First-principles data

* SrBiO2Br(0 1 0) surface (No. 11), 4.2 Å film: LDA (remark: doubtful: it includes the strain energy of another functional's geometry) E_surf 0.53 J/m^2
* CaVAs2O8 (No. 12): MACE-MPA-0 (machine-learned potential) average volume per atom 13.5 Å³/atom
* Sr2LaCu9 (No. 12), lithium incorporated on the copper sublattice (site 3 of 3), 1 in 27: r2SCAN ΔE_sub 0.21 eV
* Ga2PAs (No. 1), aluminum incorporated on the gallium sublattice (site 3 of 4), under +2% of biaxial strain in the (010) plane ({110} on the underlying cubic axes), 1 in 16: PBEsol cell parameter a 3.884 Å, lattice parameter b 6.909 Å, cell length c 6.930 Å, ⟨d⟩ from the doped site to its 4 NNs 2.434 Å, ΔV_atom/V_atom 0.043 %
* Zr8Au (I4/mmm), (100) surface, 19.1 Å film: r2SCAN average nearest-neighbour interatomic distance 3.038 Å, geometric slab thickness excluding atomic radii 17.41 Å, shortest interatomic distance 2.724 Å
* WNiAl2 (No. 225), zinc incorporated on the nickel sublattice, 1 in 8: PBEsol electronic density of states near the Fermi level (within about 0.4 eV) 0.765 states/eV per atom
* Cd2SeTe(1 0 0) surface (No. 129), 4.2 Å film: LDA ionization potential 4.96 eV
* Zn2Sn2SiGeO10 (No. 5): SG4 effective mass of electrons 0.30 m0
* InGa7P8 (No. 38), selenium incorporated on the phosphorus sublattice (site 3 of 4), 1 in 16: PBEsol ΔE_sub 0.65 eV
* HfTi3P2(1 0 0) surface (No. 107), 7.2 Å film: r2SCAN average nearest-neighbour interatomic distance 2.569 Å, geometric slab thickness excluding atomic radii 5.800 Å, shortest interatomic distance 2.487 Å
* Cs2Li3At5 (No. 12), manganese incorporated on the lithium sublattice (6-fold site), 1 in 9: PBEsol (remark: doubtful: the moment doesn't fit the electron count, so bands are partly filled on this k-mesh) total spin moment m_s of the cell 4.25 Bohr magnetons, largest on-site spin moment 4.068 Bohr magnetons
* magnesium orthotitanate (No. 91), bismuth incorporated on the titanium sublattice, 1 in 4: LC-ωPBE (remark: doubtful) total spin moment m_s of the cell 0.000 Bohr magnetons, largest on-site spin moment 0.000 Bohr magnetons
* Fe5Sb4 (No. 87): PBEsol+DMFT largest persistent d-electron local moment in the paramagnet 1.722 Bohr magnetons, maximum instantaneous local moment of a d shell 2.272 Bohr magnetons
* In5AlAs4Sb2 (No. 156): r2SCAN cell parameter a 4.362 Å, cell length c 21.63 Å
* PdSeS (P3m1), sheet, 3 layers: r2SCAN+D3(BJ) average nearest-neighbour interatomic distance 2.440 Å, thickness between the outermost atoms 12.40 Å, mean interlayer spacing ⟨d⟩ 4.919 Å
* V3Cr2 (No. 139), iron incorporated on the chromium sublattice, 1 in 10: r2SCAN ΔE_sub -0.59 eV
* Ca2ZnGa6(1 1 0) surface (No. 12), 5.0 Å film: HISS theoretical band gap 0.00 eV
* 2H-WTe2 (P63/mmc), Zr substituting for W, 1 in 8: HSE06 (remark: doubtful: it includes the strain energy of another functional's geometry) ΔE_sub -1.53 eV
* Cd6Zn2SSe7 (No. 156), neutral cadmium self-interstitial, 48-atom cell: r2SCAN theoretical largest energy gap near the Fermi level 0.621 eV, theoretical energy separation between the highest filled and lowest empty states 0.237 eV
* V4W4Sn (No. 44): r2SCAN mean interatomic distance between tungsten and its 2 nearest neighbouring atoms 2.591 Å
* HfCrN(1 0 0) surface (No. 129), 7.7 Å film: r2SCAN (remark: doubtful) electronic density of states near the Fermi level (within about 0.2 eV) 0.270 states/eV per atom, electron spin polarization in an energy window around E_F -6.88 %, largest on-site spin moment 3.243 Bohr magnetons
* strontium aluminum niobate (No. 225), rhodium incorporated on the aluminum sublattice, 1 in 4: HSE06 theoretical largest energy gap near the Fermi level 3.945 eV, theoretical energy separation between the highest filled and lowest empty states 3.945 eV
* Ni2CuAl4 (Amm2), (010) surface, 5.5 Å film: r2SCAN (remark: doubtful: the cells may differ in a second way, such as a distortion that only some of them made, so their differences needn't come from the stated change) average nearest-neighbour interatomic distance 2.401 Å, geometric slab thickness excluding atomic radii 5.589 Å
* BaSr2Ca4 (No. 156), neutral strontium-on-barium antisite defect, 28-atom cell: PBEsol electronic density of states near the Fermi level (within about 0.4 eV) 1.420 states/eV per atom
* strontium selenide (No. 194): r2SCAN average volume per atom 31.1 Å³/atom; vs experiment: SrSe (Fm-3m): volume 30.23 Å³/atom (diffraction)
* BaSr2Sc2O6 (No. 139), neutral scandium-on-strontium antisite defect, 33-atom cell, from the pure elements: HSE06 (remark: doubtful: it includes the strain energy of another functional's geometry) defect formation energy 0.59 eV
* TaPtAl (No. 216), neutral aluminum-on-platinum antisite defect, 24-atom cell: LDA (remark: doubtful: the moment doesn't fit the electron count, so bands are partly filled on this k-mesh) total spin moment m_s of the cell 0.771 Bohr magnetons, largest on-site spin moment 0.122 Bohr magnetons
* Mg3Y3Ir2Au, (10-10) thin film, about 13 Å thick (on the ordered crystal's own axes), with La for the outermost Y: HSE06 theoretical band gap 0.00 eV
* Ba4SeTe3 (No. 65), antimony incorporated on the selenium sublattice, 1 in 4: MVS total spin moment m_s of the cell 0.998 Bohr magnetons, largest on-site spin moment 0.303 Bohr magnetons
* ScVAu4 (No. 123): r2SCAN formation energy -0.51 eV/atom
* MgYPd2 (P4/mmm): HSE06 electronic density of states near the Fermi level (within about 0.4 eV) 0.338 states/eV per atom
* CoO8Cl2 (No. 148), 2D sheet, 2 layers: LDA ionization potential 7.21 eV